Simulation summary

With GW (G0W0@PBE), we obtain for ordered AlSe0.5S0.5 (space group Pmn21) a calculated band gap of 2.66 eV.
Calculations on Sc2Mo4Al3C3 (space group Cmcm) ((001) in-plane biaxial strain of +0.8%) with DFT-PBE yield a volume of 14.4 Å³ per atom.
Calculations on MnFe2Pd4Ni5 (space group Pmm2) ((100) in-plane biaxial strain of +2.4%) with DFT (LDA) yield a density of states within about 0.4 eV of the Fermi level of 0.817 states/eV per atom, a spin polarisation near the Fermi level of -41.22 % and a largest spin moment on one atom of 3.558 μB.
Calculations on 33R-SiC (space group R3m) with PET-MAD-S 1.6 (machine-learned potential) yield a volume of 10.4 Å³ per atom. In experiments on SiC (P3m1), the volume is 10.35 Å³/atom (diffraction).
With DFT (LDA), we obtain for Ti3NbCo12 (space group Cmmm) (remark: doubtful: it includes the strain energy of another functional's geometry) an energy of formation of -0.34 eV per atom.
Calculations on hafnium phosphide (space group Fm-3m) with PET-OMat-S (machine-learned potential) yield a shear modulus (Hill average) of 74.23 GPa, a Young's modulus (Hill average) of 189.1 GPa, an elastic constant C11 of 342.7 GPa, an elastic constant C12 of 37.34 GPa, an elastic constant C44 of 43.70 GPa and a Poisson's ratio (Hill average) of 0.274.
With DFT (LDA), we obtain for AlGe2TaO6 (space group Fm-3m) (at 2 GPa) a lattice constant a of 7.562 Å, a density of 6.900 g/cm³, a mean distance to the nearest neighbour of 2.019 Å, a shortest distance from Ge to its first shell of neighbours of 2.674 Å, a longest distance from Ge to its first shell of neighbours of 2.674 Å and a change in volume of -0.923 %.
With DFT-PBEsol, we obtain for cobalt ferrite (space group Fd-3m) (remark: doubtful) a mean distance to the nearest neighbour of 1.867 Å.
With rSCAN, we obtain for NiFe (space group C2/m) a calculated band gap of 0.00 eV.
Calculations on Zr5Al2C3 (space group R-3m) with PET-MAD-S 1.6 (machine-learned potential) (remark: without LO-TO splitting) yield a top optical phonon of 610 cm⁻¹.
With DFT (LDA), we obtain for cubic potassium hexafluorosilicate ((001) in-plane biaxial strain of +1%) a volume of 12.6 Å³ per atom. As measured, unstrained K2SiF6 (Fm-3m) has a volume of 14.99 Å³/atom (diffraction).
With DFT (r2SCAN), we obtain for ThRh2 (space group P63/mmc) (at 4.5 GPa) a volume of 18.4 Å³ per atom. When ThRh2 (P63/mmc) at ambient pressure is measured, the volume is 18.09 Å³/atom (diffraction).
With DFT (LDA), we obtain for InBN2 (space group Aem2) (remark: doubtful: it includes the strain energy of another functional's geometry) an energy of formation of -0.54 eV per atom.
Calculations on a two-dimensional crystal of vanadium(III) oxybromide (uniaxial ε = +1% along the shortest lattice translation) with DFT-PBEsol yield a density of states within about 0.2 eV of the Fermi level of 0.798 states/eV per atom, a spin polarisation near the Fermi level of 100 % and a largest spin moment on one atom of 1.836 μB.
With HSE06@PBE, we obtain for Ba2ZrS4 (space group I4/mmm) a calculated band gap of 1.72 eV.
With vdW-DF, we obtain for tausonite (strontium titanate) (under uniaxial strain of +1% in the [001] direction) an energy relative to the unstrained cell of 0.674 meV/atom and a uniaxial stress, positive in tension of 2.226 GPa.